tetragonal Ba2ZrTiO6 [No. 123]; DFT-r2SCAN; calculated band gap: 2.22 eV; vs experiment: Ba2ZrTiO6 (alloy, Pm-3m): band gap = 3.3 eV (diffuse reflectance)
CoNi6Cu [P4/mmm]; MACE-MPA-0 (machine-learned potential) (remark: without LO-TO splitting); maximum zone-center phonon frequency (no LO-TO splitting): 267 cm-1